Calculated properties

trirutile O6V2W, Ta on the vanadium site, site fraction 1/8 by r2SCAN+rVV10 => N(E) within ~0.4 eV of EF 0.291 states/eV per atom, spin polarisation near the Fermi level 94.67 %, total spin magnetic moment of the cell 16 Bohr magnetons, largest single-site spin moment (m_max) 1.724 Bohr magnetons
Mo4As3P (Pm), Sb substituting for As (site 1 of 3), 1 in 12 by r2SCAN => N(E) within ~0.4 eV of EF 0.601 states/eV per atom
C3GeSi4 (Pmn21), neutral Si vacancy defect (next to 3 C and 1 Ge), cell size N_atoms = 32 by r2SCAN => N(E) within ~0.4 eV of EF 0.098 states/eV per atom
Ge3Ir4La2Ti (P-4m2), neutral H in an interstitial position, cell size N_atoms = 30 by SCAN+rVV10 => N(E) within ~0.4 eV of EF 0.632 states/eV per atom
CaGe2MgRh2 (C2/m), neutral Mg vacancy defect, cell size N_atoms = 24 by PBEsol => N(E) within ~0.4 eV of EF 0.469 states/eV per atom
1T-SiTe2 (P-3m1) by rVV10 (remark: doubtful) => N(E) within ~0.4 eV of EF 0.511 states/eV per atom
As2Ba5 (C2/c) by LDA => N(E) within ~0.4 eV of EF 1.035 states/eV per atom
AuBa2Sr (P4/mmm), Cs on the Ba site, site fraction 1/16 by AM05 => N(E) within ~0.4 eV of EF 1.067 states/eV per atom
Bi3In12Sn (P4/mmm), neutral In-on-Bi antisite defect (site 2 of 2), cell size N_atoms = 32 by mBEEF (remark: doubtful) => N(E) within ~0.4 eV of EF 0.441 states/eV per atom
orthorhombic Cu2GeSe3 (Imm2), Zn substituting for Cu, 25% Zn by HISS => N(E) within ~0.4 eV of EF 0.078 states/eV per atom
InNSc2Y (P4/mmm) by PBEsol => N(E) within ~0.4 eV of EF 0.464 states/eV per atom
CoGe2Nb (P4/nmm), neutral Ge interstitial, cell size N_atoms = 32 by HSE06 => N(E) within ~0.4 eV of EF 0.368 states/eV per atom
N5Sc6 (C2/m), neutral N vacancy defect (site 1 of 3), cell size N_atoms = 33 by HSE06 => N(E) within ~0.4 eV of EF 0.218 states/eV per atom
NbSi2Ta2Zr (P4mm) by AM05 => N(E) within ~0.4 eV of EF 0.465 states/eV per atom
Co2GeMn (Fm-3m) by r2SCAN+rVV10 => N(E) within ~0.4 eV of EF 0.362 states/eV per atom, spin polarisation near the Fermi level 62.64 %, largest single-site spin moment (m_max) 3.223 Bohr magnetons; vs measured: ordered moment = 3.25 μB (for Mn, XMCD)
InPd3 (Pm-3m), Cd on the Pd site, site fraction 1/24 by vdW-DF-cx => N(E) within ~0.4 eV of EF 0.627 states/eV per atom
CaLa2Zn (P4/mmm), neutral Ca vacancy, 32-atom cell by PBEsol => N(E) within ~0.4 eV of EF 1.229 states/eV per atom
NiTa3 (Pm-3n) by BLYP => N(E) within ~0.4 eV of EF 1.023 states/eV per atom
MoN (P63/mmc), Pb substituting for Mo (site 2 of 2), 1 in 16 by LDA => N(E) within ~0.4 eV of EF 0.460 states/eV per atom
Ca3Ni4Sn4 (I-43m), neutral Ca-on-Sn antisite defect, cell size N_atoms = 33 by r2SCAN+rVV10 => N(E) within ~0.4 eV of EF 0.580 states/eV per atom
Pt13Rh3 (Amm2), neutral Pt vacancy defect (site 2 of 7), cell size N_atoms = 32 by r2SCAN => N(E) within ~0.4 eV of EF 1.506 states/eV per atom
Ge11Sn (Pm) by PBEsol => N(E) within ~0.4 eV of EF 0.073 states/eV per atom
BaPd4BiP2 (P4/mmm), neutral Pd-on-P antisite, 32-atom cell by r2SCAN+SOC => N(E) within ~0.4 eV of EF 0.584 states/eV per atom
CuGa3La2Zn4 (P-4m2), neutral Ga vacancy defect (4-fold site), cell size N_atoms = 30 by HSE06 => N(E) within ~0.4 eV of EF 0.414 states/eV per atom
In3Mg12Pt (P4/mmm), Hg on the In site (site 2 of 2), site fraction 1/6 by PBEsol => N(E) within ~0.4 eV of EF 0.413 states/eV per atom
C6Nb3Si2W (P3m1) by HSEsol => N(E) within ~0.4 eV of EF 0.304 states/eV per atom
Al4AuPt (P4/mmm) by SCAN => N(E) within ~0.4 eV of EF 0.351 states/eV per atom
CoIr2Mn (P4/mmm), Fe on the Mn site, site fraction 1/8 by r2SCAN (remark: doubtful: the cells may be in different spin or electronic states, so their differences needn't come from the stated change) => N(E) within ~0.4 eV of EF 0.901 states/eV per atom, spin polarisation near the Fermi level 22.23 %, total spin magnetic moment of the cell 26.38 Bohr magnetons
CrMo3W5 (Imm2) by r2SCAN-L => N(E) within ~0.4 eV of EF 0.565 states/eV per atom
Zr2Sn3S5Se5 (P1), Cl substituting for S (site 1 of 5), 1 in 10 by rVV10 => N(E) within ~0.4 eV of EF 0.183 states/eV per atom
B2 VRu (Pm-3m), Ge substituting for V, 25% Ge by r2SCAN (remark: doubtful: the cells may be in different spin or electronic states, so their differences needn't come from the stated change) => N(E) within ~0.4 eV of EF 0.871 states/eV per atom
WMo3C4 (Pmn21), neutral Mo vacancy (site 3 of 3), 32-atom cell by r2SCAN+SOC => N(E) within ~0.4 eV of EF 0.244 states/eV per atom